Formula, Symmetry, Case, Theory, Remark, Average volume per atom [Å³ per atom], measured
MoSiC₂, P3m1, -, DFT-PBE, -, 11.7, -
Zr₃Fe₃B, Fd3̄m, -, DFT-PBE, -, 15.9, -
4H-SiC, P63mc, -, PET-OMat-S (machine-learned potential), -, 10.5, SiC (R3m): volume = 10.33 Å³/atom (diffraction)
CaMg₃H₈, Immm, -, PBE+D3(BJ), -, 11.1, -
CuGaTe₂, I4₁/amd, -, DFT-PBEsol, -, 21.9, -
YIn₄N₅, I4/m, -, DFT-PBEsol, -, 12.9, -
Na₂SrGeS₄, I4̄2m, -3% strain applied along the [001] axis, MACE-MPA-0 (machine-learned potential), -, 24.0, "unstrained Na2SrGeS4 (R3c): volume = 23.15 Å³/atom (296 K, diffraction)"
Bi₂TaNbO₈, Pm, -, DFT-PBEsol, -, 13.9, -
V3AsP, P4/m, -, DFT-PBE, -, 13.8, -
ZrHf₂NbSi₄, Pmmm, -, DFT-PBEsol, -, 16.8, -
Ag₆GaSb, Pmm2, -, SevenNet-l3i5 (machine-learned potential), -, 18.9, -
Y₂BiO₂, I4/mmm, (001) in-plane biaxial strain of -0.75%, DFT-PBEsol, -, 19.4, -
Pb₂ZrTiO₆, P4/mmm, -, MACE-MPA-0 (machine-learned potential), -, 13.8, -
BaZnF₄, Cmc2₁, -, DFT-PBE, -, 15.6, "volume = 14.79 Å³/atom (50 K, diffraction)"
ScVC2, R-3m, -0.75% biaxial strain in the (0001) plane, DFT-PBE, -, 10.4, -
IrCo, P6₃/mmc, (0001) in-plane biaxial strain of +1.2%, DFT-PBE, not the ground state, 13.2, -
TeTiO₄, Cmmm, -, SevenNet-l3i5 (machine-learned potential), -, 12.4, -
ordered HgSe₀.₅Te₀.₅, R3m, -2% strain applied along the [0001] axis, DFT-PBE, -, 33.4, -
ordered Si₀.₅Ge₀.₅, Cm, -, GFN1-xTB (tight binding), -, 23.1, -
zinc-blende GaN, -, -, DFT-PBE, -, 11.9, GaN (P63mc): volume = 11.52 Å³/atom (diffraction)
In4PAs3, Cm, -, LAK, -, 29.1, -
TaNb₂ZrN₄, R3m, -, PET-MAD-S 1.6 (machine-learned potential), -, 11.2, -
rock-salt NaBr, Fm3̄m, -, PBE+D3(BJ), -, 25.7, "volume = 26.65 Å³/atom (305 K, diffraction)"
Au₄PbBi, F4̄3m, (001) in-plane biaxial strain of -0.8%, MACE-MPA-0 (machine-learned potential), -, 22.4, -